According to r²SCAN+rVV10, BaGeTeO6 in P312 has a shear modulus G of 51 GPa and a Young's modulus of 132 GPa.
When In3AlP4 (alloy, P63mc) is measured, the band gap is 2.05 eV (nanostructure, 300 K, cathodoluminescence). At the HSE06 level, In3AlP4 in I-42m shows a computed band gap Eg of 2.00 eV.
According to DD-r²SCANH with spin-orbit coupling, La10Bi8O27 in P1 has a computed band gap Eg of 2.78 eV.
At the HSE06 level, LiYSiO4 in P21/c shows a computed band gap Eg of 6.99 eV.